Computed values

vdW-DF3-opt1 predicts that tetragonal germanium oxide has a computed electronic band gap of 1.35 eV. Measurements on GeO2 (P42/mnm) find a band gap of 4.68 eV (rutile). DFT-LDA gives orthorhombic Au3Si (space group Pmmm, no. 47) a computed electronic band gap of 0.00 eV. rev-vdW-DF2 predicts that 2H-tungsten(IV) selenide (under 4.5 GPa) has a computed electronic band gap of 0.72 eV. Experiment gives WSe2 (P63/mmc) a band gap of 1.2 eV (n-type). LC-ωPBE gives monoclinic MgHg3S4 (space group C2/m, no. 12) a computed electronic band gap of 5.99 eV. HSE06 hybrid DFT gives monoclinic Rb2Ag2ThO4 (space group C2/m, no. 12) a computed electronic band gap of 3.40 eV. DD-PBE0 gives orthorhombic dipotassium ditelluride (KTe) (space group Pbam, no. 55) (-0.8% isotropic strain within the (001) plane) a computed electronic band gap of 1.68 eV. r2SCAN+D3(BJ) predicts that trigonal Ba3Ga2WO9 (space group P-3m1, no. 164) (fixed Ba3In2WO9 cell) has a computed electronic band gap of 2.74 eV. DFT-LDA gives cubic TiNi2 (space group Fd-3m, no. 227) (ε_[001] = -0.8%, uniaxial) a computed electronic band gap of 0.00 eV. optB86b-vdW predicts that tetragonal Ti2VSi2 (space group P4/mbm, no. 127) has a computed electronic band gap of 0.00 eV. HSE06 hybrid DFT gives zinc-blende SiGe (ε_[110] = +2.25%, uniaxial) a computed electronic band gap of 0.91 eV. Experimentally, Si0.5Ge0.5 (alloy, amorphous) has an optical gap of 1.43 eV (film, hydrogenated a-Si,Ge:H, about 50 at.% Ge, magnetron sputtered, Tauc plot). LDA (VWN) predicts that orthorhombic K2ZnO2 (space group Ibam, no. 72) has a computed electronic band gap of 2.02 eV. SCAN predicts that CdZn2S3 (space group I-4m2) (+0.75% biaxial strain in the (001) plane) has a computed electronic band gap of 2.07 eV. DFT-LDA predicts that trigonal Na3HCl2 (space group P-3m1, no. 164) has a computed electronic band gap of 3.64 eV. r2SCAN+SOC gives tetragonal Ti2CuIn (space group P4/mmm, no. 123) a computed electronic band gap of 0.00 eV. r2SCAN+D3(BJ) gives In3GaP4 (space group P-4m2) a computed electronic band gap of 1.16 eV. In experiments on In0.75Ga0.25P (P63mc), the band gap is 1.6 eV (nanostructure, 10 K, photoluminescence assigned to band-to-band emission). HSE06 hybrid DFT gives ZnIn2Cl4 (space group C2/m) a computed electronic band gap of 2.91 eV.